We ran HISS on Ag2PAsO6 [P-1] and found that its theoretical band gap is 3.3 eV.
We ran HSE on HfVCS [P-6m2] and found that its density of states within about 0.2 eV of the Fermi level is 0.325 states/eV per atom.
We ran rVV10 on InZn$_3$GaSe$_6$ [#160] and found that its bulk modulus is 49 GPa.
We ran DFT-LDA on Ba$_2$BeN$_2$ [#139] and found that its theoretical smallest direct gap is 0.703 eV.
We ran GGA-PBEsol on Y$_2$InAl [#38] and found that its density of states within about 0.2 eV of the Fermi level is 0.953 states/eV per atom, its shear modulus (Hill average) is 29.03 GPa, its Young's modulus (Hill average) is 75.64 GPa, its Drude plasma energy (mean over directions) is 3.185 eV, its resistivity times mean free path, ρλ (mean over directions) is 16.50 10⁻¹⁶ Ω m² and its Poisson's ratio (Hill average) is 0.303.
When KNa$_2$P [#225] is calculated with DFT-LDA, the lowest optical phonon at the zone centre (negative if imaginary) is 134.9 cm⁻¹.
When LiPtH [#123] is calculated with r²SCAN+SOC, the density of states within about 0.2 eV of the Fermi level is 0.137 states/eV per atom.
We ran SG4 on Ga6AlAsSb6 [Imm2] (+0.5% uniaxial strain along [100]) and found that its energy relative to the unstrained cell is 0.150 meV/atom and its uniaxial stress, positive in tension is 0.413 GPa.
We ran r²SCANh on CaAl2Si2-type BaCd$_2$As$_2$ [#164] (at 1 GPa) and found that its theoretical band gap is 1.2 eV. Experimentally, BaCd2As2 (P-3m1) at ambient pressure has a band gap of 0.73 eV (powder, photoluminescence).
When TaAu$_4$ [#12] is calculated with SevenNet-l3i5 (machine-learned potential) (remark: doubtful: it relaxed to a cell whose proportions differ from the given one's by over 8%), the formation energy is 0.0 eV per atom.
When Na2YKI5Br [P1] is calculated with r²SCAN+D3(BJ)-ATM, the theoretical smallest direct gap is 3.924 eV.
We ran MVS on Ga$_4$Al$_3$PAs$_6$ [#160] (-1.5% uniaxial strain along [0001]) and found that its theoretical smallest direct gap is 2.274 eV.